Calculated properties

Cl1 H1 Mg1 O1 (P63mc) | PBE | calculated Eg 4.3 eV
Cl1 Cr2 S2 (Pnma) | r2SCAN+rVV10 | FM stabilisation energy against the most favourable competing order 4.7 meV per magnetic atom
Ni2 Os1 Ta2 (I4/mmm) | PBE | V/N 14 Å3/atom
Bi2 Mn2 Se5 (R-3m) | r2SCAN | V/N 28 Å3/atom
Mn2 Re1 (Fd-3m) | PBE | calculated Eg 0.0 eV
Cs2CrF4 (P4/mmm) | HSE06 | formation enthalpy -2.8 eV/atom
Co1 Fe2 Sc1 (R-3m) | r2SCAN | V/N 14 Å3/atom
Cu3 S3 Sc1 (R-3) | DD-r2SCANH with spin-orbit coupling | bandgap difference (lowest direct − fundamental, DD-r2SCANH) 0.20 eV
Ge3 Ni2 Ta5 (C2/m) | r2SCAN | net magnetization 0.0 μB per atom
Ba2 C1 N4 (C2/m) | r2SCAN | crystal density 4.17 g/cm³ | energy above the convex hull of competing phases 22 meV atom⁻¹ | atomization energy per atom 5.20 eV/atom | density of states at the Fermi energy 0.23 per eV per atom
As3 Ba2 Be2 Sb1 (Imm2) | PBE | V/N 24 Å3/atom
Ta3Co5B2 (P4/mbm) | PBE | crystal density 12.43 g/cm³ | energy above the convex hull of competing phases 76 meV atom⁻¹ | atomization energy per atom 6.60 eV/atom | density of states at the Fermi energy 0.91 per eV per atom
Co1 F6 Fe1 He2 (P2/m) | r2SCAN+U | crystal density 3.48 g/cm³ | energy above the convex hull of competing phases 24 meV atom⁻¹
BaGa2Te4 (I-4) | HSE06 | calculated minimum direct band gap 2.38 eV
Fe2 Se4 Si1 (Pnma) | r2SCAN | V/N 21 Å3/atom
Ca1 O3 Ti1 (Fd-3m) | r2SCAN | net magnetization 0.0 μB per atom
F6 Mo1 Na1 Rb2 (Fm-3m) | PBE | crystal density 3.97 g/cm³ | energy above the convex hull of competing phases -17 meV atom⁻¹ | atomization energy per atom 4.23 eV/atom; vs expt.: density 4.13 g/cm³ (elpasolite, powder)
Cu2 H3 Rb1 (Cmcm) | r2SCAN | net magnetization 0.0 μB per atom
Be2 Mn1 P2 (P-4m2) | the learned potential PET-OMATPES, at its own relaxed structure and not DFT's | V_atom (MLIP) 15.59 Å3/atom | ML-potential formation energy E_form -0.379 eV/atom | machine-learning force field (MLFF) energy above rival phases 58 meV atom⁻¹
Li7MgN3 (R-3m) | r2SCAN | net magnetization 0.0 μB per atom
Hf2ZrTi6 (P6/mmm) | r2SCAN | net magnetization 0.0 μB per atom
Au3 Bi2 Na1 Rb2 (P2/m) | r2SCAN+rVV10 | formation enthalpy -0.4 eV/atom
double perovskite Ba2NiMoO6 | r2SCAN+rVV10 | largest local moment 1.66 Bohr magnetons | μ_0M_s 0.00 T | FM stabilisation energy against the most favourable competing order -28 meV per magnetic atom; vs expt.: ordered moment 2.04 μB (for Ni, neutron powder diffraction)
Cl1 I1 Li2 (P-4m2) | PBEsol, harmonic | lowest zone-centre optic phonon wavenumber calculated with PBEsol (negative when imaginary) 79 cm^-1 | PBEsol maximum zone-center phonon frequency without the nonanalytic term 335 cm^-1 | min ωph(q) over cell-doubling q (PBEsol, < 0 if imaginary) 19 cm^-1 | PBEsol minimum phonon frequency ω_min (negative if imaginary, otherwise set to 0) 0 cm^-1 | highest phonon frequency calculated with PBEsol 377 cm^-1 | centroid of the PBEsol phonon density of states 192 cm^-1
Ca1 O4 V2 (I41/a) | r2SCAN | crystal density 4.29 g/cm³ | atomization energy per atom 6.06 eV/atom
Ga1 Li7 Si2 (R-3m) | r2SCAN | formation enthalpy -0.3 eV/atom
EuNi2Si2 (I4/mmm) | PBE | net magnetization 0.0 μB per atom
MgZrIn2 (I4/mmm) | r2SCAN | crystal density 6.51 g/cm³ | energy above the convex hull of competing phases 97 meV atom⁻¹ | atomization energy per atom 3.33 eV/atom | density of states at the Fermi energy 0.49 per eV per atom
Li3CuO3 (P42/mnm) | r2SCAN | crystal density 3.21 g/cm³ | energy above the convex hull of competing phases 299 meV atom⁻¹ | atomization energy per atom 3.78 eV/atom; vs expt.: density 3.17 g/cm³ (Li3AuO3 type, powder)
F6 Li2 V1 (P42/mnm) | r2SCAN+U | formation enthalpy -3.1 eV/atom
Pd2 Sn1 Th2 (Immm) | r2SCAN | formation enthalpy -0.8 eV/atom
Ge1 Hg2 Te4 (I-42m) | r2SCAN+rVV10 | V/N 33 Å3/atom